Simulation summary

Calculations on GaAl4N2P3 in I-4m2 (-3.6% biaxial strain in the (001) plane) with GGA-PBEsol yield an average volume per atom of 15.2 Å3/atom. With r²SCAN, we obtain for BaMgPd2Zn2 in P-3m1 (-0.5% biaxial strain in the (11-20) plane) an average volume per atom of 21.4 Å3/atom. With WC, we obtain for BaYAgSe3 in Cmcm an average volume per atom of 26.2 Å3/atom. Experimentally, it has a volume of 26.36 Å³/atom (diffraction). With TM, we obtain for Sc2AsTe in P63/mmc (-2% biaxial strain in the (0001) plane) an average volume per atom of 21.8 Å3/atom. Calculations on Mg2ZnSe2Te in I-4m2 with GGA-PBEsol yield an average volume per atom of 27.0 Å3/atom. Calculations on CuAl2-type CuIn2 in I4/mcm with DFT-LDA yield an average volume per atom of 18.6 Å3/atom. With HSE, we obtain for Ge2BiSbSe5 in Cm an average volume per atom of 27.4 Å3/atom. With HISS+SOC, we obtain for HfTiRh6 in P4/mmm an average volume per atom of 14.2 Å3/atom. Calculations on MgZnAg2 in Fm-3m with LAK yield an average volume per atom of 17.8 Å3/atom. In the lab, MgZnAg2 (Fm-3m) shows a volume of 16.78 Å³/atom (diffraction). With r²SCAN, we obtain for Ba4SeTe3 in Pmmm (at 1.5 GPa) an average volume per atom of 40.5 Å3/atom. With vdW-DF2, we obtain for Si2STeSe2 in Cm an average volume per atom of 32.9 Å3/atom. With MACE-MPA-0 (machine-learned potential), we obtain for ZrPtPd2 in P4/mmm an average volume per atom of 16.5 Å3/atom. Calculations on BaHgO2 in P63/mmc with r²SCAN yield an average volume per atom of 23.8 Å3/atom. In experiments on BaHgO2 (P6322), the volume is 20.59 Å³/atom (diffraction). With AM05, we obtain for gamma-tellurium dioxide (-2.4% uniaxial strain along [100]) an average volume per atom of 15.5 Å3/atom. In experiments on unstrained TeO2 (P212121), the volume is 15.23 Å³/atom (diffraction). With r²SCAN, we obtain for Ru2AgCu3 in Amm2 (at 6 GPa) an average volume per atom of 13.0 Å3/atom. Calculations on CmNi2 in Fd-3m with BLYP yield an average volume per atom of 16.5 Å3/atom. Calculations on Sr2TiAlO6 in Fm-3m with PET-OMAD-S (machine-learned potential) yield an average volume per atom of 11.3 Å3/atom. Calculations on Ba2Tl2O5 in Ima2 with MACE-MPA-0 (machine-learned potential) yield an average volume per atom of 19.0 Å3/atom. When Ba2Tl2O5 (Pnma) is measured, the volume is 18.17 Å³/atom (diffraction). Calculations on Zr5In3 in Cmmm with r²SCAN yield an average volume per atom of 22.3 Å3/atom. With GGA-PBEsol, we obtain for Ca2RhAgN in P4/mmm an average volume per atom of 18.6 Å3/atom. Calculations on ScRhS in F-43m with MACE-MPA-0 (machine-learned potential) yield an average volume per atom of 18.1 Å3/atom. Calculations on TaAlB in Cmcm with CHGNet 0.3.0 (machine-learned potential) yield an average volume per atom of 12.7 Å3/atom. With GGA-PBEsol, we obtain for ZnCd5S2Te4 in P3m1 an average volume per atom of 29.8 Å3/atom. With GAM, we obtain for TiIr in Cmmm (-0.75% biaxial strain in the (001) plane) an average volume per atom of 14.8 Å3/atom. When unstrained TiIr (P4/mmm) is measured, the volume is 15.21 Å³/atom (diffraction). With r2SCAN+rVV10, we obtain for Sc4Zr2In2ON in I4/mmm an average volume per atom of 17.6 Å3/atom. Calculations on TaNbN2 in Amm2 with PET-OMat-S (machine-learned potential) yield an average volume per atom of 10.8 Å3/atom. With r²SCAN, we obtain for SrBiBO4 in C2/m an average volume per atom of 14.2 Å3/atom. With GGA-PBEsol, we obtain for In2Ga2AsP2Sb in P2 (+1% biaxial strain in the (100) plane) an average volume per atom of 25.6 Å3/atom. Calculations on Ta5Rh in P4/mmm (+2% biaxial strain in the (001) plane) with GGA-PBEsol yield an average volume per atom of 17.2 Å3/atom. Calculations on Ca2Pd3Si in R-3m (-1% biaxial strain in the (11-20) plane) with optPBE-vdW yield an average volume per atom of 18.5 Å3/atom. With HISS+SOC, we obtain for Ru4Al3Si in Pmmm an average volume per atom of 12.7 Å3/atom. With r²SCAN, we obtain for LaIrSn3 in I4mm an average volume per atom of 25.3 Å3/atom.